Computed values

Within GGA-PBEsol, wurtzite SiGe in P63mc is found to have a B0 of 82 GPa.

Within r²SCAN, CuO in Cmce (remark: doubtful: it includes the strain energy of another functional's geometry) is found to have an E − E(P4/nmm) of -38.35 meV atom⁻¹.

Zn3InAlO6 in R3m, #160 (-3.6% uniaxial deformation along [1-100]) was studied in PET-OMat-S (machine-learned potential), where its V/N equals 11.8 Å^3/atom.

Ga2Al2PAs3 in P-4m2, #115 ((001) biaxial strain, ε = -0.5%) was studied in GGA-PBEsol, where its V/N equals 22.0 Å^3/atom.

InGeSbTe4 in I-4m2, #119 was studied in r²SCAN, where its V/N equals 31.2 Å^3/atom.

Within HSE03, ScAlN2 in P4/mmm, #123 is found to have a calculated smallest direct gap of 1.597 eV.

MgZnTe2 in P3m1, #156 ((11-20) biaxial strain, ε = +1.5%) was studied in GGA-PBEsol (remark: doubtful), where its direction-averaged optical dielectric constant equals 7.260 and its directionally averaged long-wavelength refractive index equals 2.695.

Within WC, an atomically thin sheet of ZrTiTe4 (under an in-plane biaxial strain of +3%) (remark: doubtful) is found to have a density of electronic states g(E) within roughly 0.2 eV on either side of the Fermi level of 0.298 states/eV per atom.

When unstrained PbS (rocksalt, Fm-3m) is measured, the smallest direct gap is 0.41 eV (300 K). Within GGA-PBEsol, B1 PbS (+4.5% uniaxial deformation along [110]) (remark: doubtful: the gap is so narrow that the bands may be crossed or inverted) is found to have a calculated smallest direct gap of 0.347 eV.

Within GGA-PBE, TiSiO4 in I-4, #82 (+1% biaxial strain in (110), no Poisson relaxation) is found to have an avg. NN distance rNN of 1.673 Å, a shortest bond length from Ti to its first coordination sphere of 1.823 Å and a longest Ti bond length in the first coordination shell of 1.823 Å.

Within GGA-PBEsol, Hf2Ta3C5 in R-3m (-1% uniaxial strain along [1-100]) is found to have a calculated Eg of 0.00 eV.

Measurements on HfO2 (P21/c) find a bulk modulus of 195 GPa (X-ray diffraction under pressure). monoclinic HfO2 in P21/c was studied in GGA-PBEsol, where its B0 equals 203 GPa.

In experiments on WO2 (P21/c), the volume is 11.09 Å³/atom (diffraction). WO2 in P63/mmc, #194 was studied in LDA, where its V/N equals 11.1 Å^3/atom.

Fe3PdN in Pm-3m (+2.4% biaxial strain in the (001) plane) was studied in BLYP, where its density of electronic states g(E) within roughly 0.2 eV on either side of the Fermi level equals 0.850 states/eV per atom, its degree of spin polarisation around EF equals -75.65 %, its maximum site-projected spin moment equals 2.564 μB, its E_strain equals 11.35 meV atom⁻¹ and its half-trace of the in-plane stress tensor (compression negative) equals 5.865 GPa.

Within PET-MAD-S 1.6 (machine-learned potential), Ni2Pt2GeSi3 in Pm, #6 is found to have a V/N of 13.9 Å^3/atom.

Within GGA-PBE, In2PAs in P-4m2, #115 (applied [001]–[100] shear of +4.5%) is found to have an E_strain of 6.379 meV atom⁻¹ and a shear stress of 1.620 GPa.

Within GGA-PBE, Rb4SnO4 in P-1, #2 (+3% uniaxial deformation along [100]) is found to have a longest Rb bond length in the first coordination shell of 3.543 Å and a mean strain normal to the load axis of -0.943 %.

InGaAl2O6 in R3, #146 was studied in GGA-PBE, where its static dielectric constant equals 13.5.

Within PET-OMat-S (machine-learned potential), GeSi2 in Cm, #8 (+1.6% strain along [010], no Poisson relaxation) is found to have an E_strain of 2.376 meV atom⁻¹ and a uniaxial stress (+ tensile, − compressive) of 2.025 GPa.

Within r²SCAN, CoNi2Cu2 in R3m, #160 ((0001) biaxial strain, ε = +1.5%) is found to have a V/N of 11.1 Å^3/atom.

Hf2TiC3 in P-3m1, #164 was studied in PET-MAD-S 1.6 (machine-learned potential), where its min. optical phonon freq. at Γ (imag. as negative) equals 107.6 cm^-1.

As measured, Fe (Fm-3m) has a volume of 11.58 Å³/atom (diffraction). fcc Fe in Fm-3m, #225 was studied in r²SCAN (remark: not the ground state; doubtful), where its V/N equals 12.2 Å^3/atom.

Within r²SCAN, SrN2 in I4/mmm, #139 (remark: without LO-TO splitting) is found to have a maximum zone-center phonon frequency (no LO-TO splitting) of 1583 cm^-1.

Within r²SCAN, tetragonal LaVO4 in I41/amd (+1% biaxial strain in the (100) plane) is found to have an E_strain of 2.410 meV atom⁻¹ and a half-trace of the in-plane stress tensor (compression negative) of 2.744 GPa.